crystal  symmetry  system  functional  computed band gap [eV]  measured
BaCaZn2Ge2  P-6m2  -  PBE  0.00  -
TiNiTl  P-62m  -  PBEsol  0.00  -
SrPd2Ge2  I4/mmm  same cell size and shape as SrNi2Ge2  LDA  0.00  unstrained SrPd2Ge2 (ThCr2Si2 type, I4/mmm): band gap = 0 eV (a metal, no gap)
In2SeS  -  sheet  PBEsol  1.45  -
CoNi3V8  Pm-3m  -  r2SCAN  0.00  -
BiSbS3  -  ultrathin sheet  PBE0@PBE  2.47  -
monoclinic NaOH  P21/m  -  PBEsol  2.96  -
ScPb2NbO6  Amm2  under biaxial strain of -1.5% in the (001) plane, other dimensions fixed  r2SCAN  3.02  unstrained ScPb2NbO6 (alloy, Pm-3m): band gap = 3.2 eV (optical absorption edge)
AlScTa2O8  P2  -  PBEsol  3.52  -
Ag2BiAsS4  C2/m  -  HSE06  0.49  -
rock-salt yttrium(III) nitride  -  -  HSE06  1.12  band gap = 1.5 eV
dicalcium nitride hydride (Ca2NH)  P-3m1  -  PBE0  3.28  -